| crystal | symmetry | functional | remark | result | experiment |
|---|---|---|---|---|---|
| tetragonal TlTaO₄ | I4₁/a | HSE06 | - | calculated smallest direct band-gap energy E_g,dir 3.27 eV; crystallographic density D_x 10.21 g/cm^3; energy relative to the most stable decomposition products 110 meV/atom | - |
| monoclinic Na₂HgS₂ | C2/m | HSE06 | - | calculated smallest direct band-gap energy E_g,dir 3.51 eV | - |
| rhombohedral KSbS₂ | R-3m | r2SCAN+rVV10 | - | calculated smallest direct band-gap energy E_g,dir 1.58 eV | KSbS2 (C2/c): band gap 1.67 eV (polycrystal, 300 K, database entry flagged as not calculated) |
| dreyerite (BiVO₄) | - | HSE06 | - | calculated smallest direct band-gap energy E_g,dir 3.67 eV | - |
| monoclinic CuFeF₆ | P2/c | r2SCAN | - | calculated smallest direct band-gap energy E_g,dir 1.20 eV | - |
| monoclinic LiAlSi₂N₄ | Pc | HSE06 | - | calculated smallest direct band-gap energy E_g,dir 6.34 eV; crystallographic density D_x 3.14 g/cm^3; energy relative to the most stable decomposition products 1 meV/atom | - |
| rhombohedral LuAgSe₂ | R3m | HSE06 | - | calculated smallest direct band-gap energy E_g,dir 1.78 eV | - |
| layered perovskite Rb₂MgF₄ | - | HSE06 | - | calculated smallest direct band-gap energy E_g,dir 8.59 eV; crystallographic density D_x 3.89 g/cm^3; energy relative to the most stable decomposition products -18 meV/atom | - |
| orthorhombic Li₂B₂S₅ | Fmm2 | r2SCAN | - | calculated smallest direct band-gap energy E_g,dir 3.31 eV | - |
| monoclinic Ca₂AlTaO₆ | P2₁/c | HSE06 | - | calculated smallest direct band-gap energy E_g,dir 5.99 eV; crystallographic density D_x 5.77 g/cm^3; energy relative to the most stable decomposition products -16 meV/atom | - |
| titanite (CaTiSiO₅) | C2/c | r2SCAN+U | - | calculated smallest direct band-gap energy E_g,dir 3.70 eV | - |
| orthorhombic KCoCl₃ | Pnma | r2SCAN+U+rVV10 | - | calculated smallest direct band-gap energy E_g,dir 3.23 eV | - |
| tetragonal TbBi₂O₄Br | P4/mmm | HSE06 | 4f levels left out | calculated smallest direct band-gap energy E_g,dir 2.80 eV | - |
| monoclinic ordered Mg₀.₈Hg₀.₂S | C2/m | r2SCAN+rVV10 | - | calculated smallest direct band-gap energy E_g,dir 2.67 eV | - |
| orthorhombic LiVMoCl₆ | Fdd2 | PBE | - | calculated smallest direct band-gap energy E_g,dir 1.07 eV | - |
| orthorhombic Tl₂SeO₃ | Cmc2₁ | HSE06 | - | calculated smallest direct band-gap energy E_g,dir 3.27 eV | - |
| KAuC2 | P4/mmm | HSE06 | - | calculated smallest direct band-gap energy E_g,dir 2.95 eV | - |
| orthorhombic Cs₂LuBr₅ | Pnma | HSEsol | - | calculated smallest direct band-gap energy E_g,dir 5.31 eV; crystallographic density D_x 4.66 g/cm^3 | - |
| Ba8Ta3V3O23 | R3m | HSE06 | - | calculated smallest direct band-gap energy E_g,dir 4.21 eV | - |
| rhombohedral MgGe(BO₃)₂ | R-3 | HSE06 | - | calculated smallest direct band-gap energy E_g,dir 6.80 eV; crystallographic density D_x 4.10 g/cm^3 | - |
| CuSeS8 | C2 | PBE | - | calculated smallest direct band-gap energy E_g,dir 1.42 eV | - |
| monoclinic Ba₃AsI₃ | P2₁/m | r2SCAN | - | calculated smallest direct band-gap energy E_g,dir 1.76 eV | - |
| orthorhombic Tl₂Ag₂HfTe₄ | C222 | HSE06 | - | calculated smallest direct band-gap energy E_g,dir 1.95 eV | - |
| monoclinic ordered Sr₀.₂₅Ca₀.₇₅S | C2/m | HSEsol | - | calculated smallest direct band-gap energy E_g,dir 3.75 eV; crystallographic density D_x 2.97 g/cm^3; energy relative to the most stable decomposition products 12 meV/atom | - |
| rhombohedral MnRuF₆ | R-3 | r2SCAN+U | - | calculated smallest direct band-gap energy E_g,dir 0.48 eV | - |
| tetragonal ScZr₂TaO₈ | I-42m | HSE06 | - | calculated smallest direct band-gap energy E_g,dir 5.79 eV | - |
| orthorhombic SbSBr | Pnma | HSE06 | - | calculated smallest direct band-gap energy E_g,dir 2.58 eV | optical gap 2.2 eV (approximate, light absorption) |
| orthorhombic YBiS₃ | Pnma | HSE06 | - | calculated smallest direct band-gap energy E_g,dir 2.34 eV | - |
| triclinic Ba₅H₂Se₃F₁₀ | P1 | HSE06 | - | calculated smallest direct band-gap energy E_g,dir 2.39 eV | - |
| rhombohedral NiVF₆ | R-3 | r2SCAN+U | - | calculated smallest direct band-gap energy E_g,dir 1.43 eV | - |
| elpasolite Rb₂NaScF₆ | - | HSE06 | - | calculated smallest direct band-gap energy E_g,dir 9.19 eV; crystallographic density D_x 3.61 g/cm^3; energy relative to the most stable decomposition products -37 meV/atom | - |
| HgAu2SnSe4 | I222 | HSE06 | - | calculated smallest direct band-gap energy E_g,dir 1.39 eV | - |